At the PET-OMat-S (machine-learned potential) level, Pd3Au2Al (space group No. 65) shows an average volume per atom of 15.9 Å3/atom.
According to LDA, HfMn2P2 (space group No. 139) has an average volume per atom of 12.5 Å3/atom.
According to PBEsol, Pt8Pd (space group No. 139) has an average volume per atom of 15.0 Å3/atom.
At the r2SCAN level, ordered GaTa0.75Nb0.25O4 (space group No. 5) shows an average volume per atom of 10.7 Å3/atom.
According to PBEsol+D3, LaAlO3 (space group No. 15) has an average volume per atom of 14.1 Å3/atom. When LaAlO3 (Pm-3m) is measured, the volume is 11.11 Å³/atom (diffraction).
According to MACE-MPA-0 (machine-learned potential), YRhPO (space group No. 129) has an average volume per atom of 15.6 Å3/atom.
According to PET-OMat-S (machine-learned potential), Sc3CuZn3Si2 (space group No. 189) has an average volume per atom of 16.5 Å3/atom.
At the PBEsol level, La2Pd6Ga (space group No. 12) shows an average volume per atom of 18.5 Å3/atom.
At the SevenNet-l3i5+D3(BJ) (machine-learned potential) level, Ag2HfCl6 (space group No. 162) shows an average volume per atom of 25.1 Å3/atom.
According to PET-OMat-S+D3(BJ) (machine-learned potential), LiMgCl2Br (space group No. 11) has an average volume per atom of 21.4 Å3/atom.
According to r²SCAN+rVV10, Nb2NiGe2 (space group No. 12) has an average volume per atom of 15.0 Å3/atom.
At the PET-OMat-S (machine-learned potential) level, YNi2Al2 (space group I4/mmm) shows an average volume per atom of 16.4 Å3/atom.
According to PBEsol, NiCo3Al4 (space group Cmmm) has an average volume per atom of 11.4 Å3/atom.
According to PET-MAD-S 1.6 (machine-learned potential), Y4P3Sb (space group Cmmm) has an average volume per atom of 24.6 Å3/atom.
At the PBEsol level, Fe5Pt4Pd (space group No. 10) shows an average volume per atom of 13.4 Å3/atom.
According to PBEsol, La2BiSn3O6Br3 (space group No. 8) has an average volume per atom of 19.1 Å3/atom.